Simulation summary

EAM (force field) run on PbMg₂ in Fm3̄m, cubic, (001) in-plane biaxial strain of -0.75% finished: volume = 30.7 Å³ per atom; vs experiment: unstrained PbMg2 (Fm-3m): volume = 26.38 Å³/atom (293 K, diffraction)
r2SCAN run on Li5AsO in F-43m finished: computed band gap = 0.90 eV
revTPSS run on Ni₃CoFe₂B₆ in Amm2, orthorhombic, -2.25% biaxial strain in (010), no Poisson relaxation finished: magnetic moment = 0.21 μB per atom
PBE+D3(BJ) run on ordered W₀.₇₅Mo₀.₂₅SSe in Pmm2, orthorhombic, (010) in-plane biaxial strain of +1% finished: energy relative to the unstrained cell = 2.840 meV/atom, mean in-plane stress, positive in tension = 2.542 GPa